{"formula": "Mo6PbS8", "sg": "R-3, #148", "experiment": "volume 18.63 Å³/atom (diffraction)", "xc": "PBEsol", "volume per atom [Å³/atom]": 18.2}
{"formula": "YAgZnP2", "sg": "P3m1, #156", "case": "at the lattice parameters of LaAgZnP2", "xc": "PBEsol", "elastic stiffness coefficient c33 [GPa]": 117.4, "elastic stiffness coefficient c44 [GPa]": 24.64, "ν (Hill average)": 0.268, "polycrystalline longitudinal elastic wave velocity vl [km/s]": 4.621, "speed of sound (shear waves, polycrystal) [km/s]": 2.601, "Debye temperature (elastic) [K]": 316.6}
{"formula": "NbWS4", "sg": "P-6m2, #187", "xc": "GFN1-xTB (tight binding)", "volume per atom [Å³/atom]": 16.8}
{"formula": "NaYF4", "sg": "R-3m", "xc": "LDA", "lowest optical phonon frequency at Γ (imaginary shown as negative) [cm-1]": 110.3}
{"formula": "ordered VSe0.5S0.5", "sg": "Imm2, #44", "xc": "PET-MAD-S 1.6 (machine-learned potential)", "lowest optical phonon frequency at Γ (imaginary shown as negative) [cm-1]": 83.30}
{"formula": "PbCdSSe", "sg": "P-6m2, #187", "case": "P = 3 GPa", "xc": "PBEsol+D3(BJ)", "volume per atom [Å³/atom]": 28.3}
{"formula": "ordered Ga0.2Al0.8P", "sg": "R3m, #160", "case": "(0001) biaxial strain, ε = +2%", "xc": "PBEsol", "hole eff. mass (directional harmonic avg.) [m_e]": 0.311, "E_strain [meV atom⁻¹]": 9.177, "average in-plane stress (σxx + σyy)/2 (tensile > 0) [GPa]": 3.559}
{"formula": "zincblende indium(III) phosphide", "sg": "F-43m, #216", "case": "(001) biaxial strain, ε = -4.5%", "xc": "Vashishta (force field)", "E_strain [meV atom⁻¹]": 29.35, "average in-plane stress (σxx + σyy)/2 (tensile > 0) [GPa]": -3.847}